Computed values

Task: estimate the HSE06 result for a neutral Se vacancy in AuGa2Se4 (P-42m) (28-atom cell).
Answer: average DOS within approximately ±0.4 eV of the Fermi level 0.294 states/eV per atom

Task: estimate the PBEsol+D3(BJ) result for a (100) slab of HgGeSe (Pmn2₁, #31) (11.6 Å slab) (remark: doubtful: it includes the strain energy of another functional's geometry).
Answer: γ_surf 0.52 J m⁻²

Task: estimate the r²SCAN result for Sc₂Ru₃In (Cmmm, #65).
Answer: a 4.444 Å, b-axis lattice constant 13.52 Å and cell parameter along the c axis 3.258 Å

Q: What does r²SCAN give for CsCu₂Cl₂I (P2₁/m, #11)?
A: The V/N is 29.0 Å^3/atom.

Task: estimate the PBEsol result for a substitutional tantalum impurity at the zirconium site in Hf₃ZrBi₂P₂ (P3m1, #156) (1/4 substitution).
Answer: substitution energy E_sub 1.64 eV

Q: What does r2SCAN+D3(BJ) give for the (001) surface of SrCa2Te3 (Immm) (20.4 Å film)?
A: The conduction band minimum below the vacuum level is 2.99 eV.

Q: What does r²SCAN give for a neutral Hf vacancy (site 2 of 3) in YHf5N6 (C2/m) (36-atom cell)?
A: The mean radial displacement of the defect's first coordination shell (positive outward) is 0.120 Å and the maximum displacement of a host atom from its unrelaxed position is 0.138 Å.

Task: estimate the r2SCAN+rVV10 result for a (11-20) slab of ordered ScSe₀.₅S₀.₅ (R3m, #160) (10.9 Å slab).
Answer: vacuum work function 3.26 eV

Q: What does HSE06@PBE give for hafnium(IV) sulfide (HfS₂) (Fd-3m, #227)?
A: The calculated energy band gap is 1.53 eV.
In the lab, HfS2 (1T layered, P-3m1) shows a band gap of 2.0 eV.

Task: estimate the MACE-MPA-0 (machine-learned potential) result for Au₂Al (Fmmm, #69).
Answer: V/N 16.9 Å^3/atom

Q: What does PBEsol give for ZnCP₂ (I-42d, #122)?
A: The mh* (harmonic average over directions) is 0.336 m_0.

Task: estimate the HSE06 result for a (0001) slab of MgPt₃Ga₃ (R-3, #148) (11.5 Å slab) (remark: doubtful: it includes the strain energy of another functional's geometry).
Answer: γ_surf 1.10 J m⁻²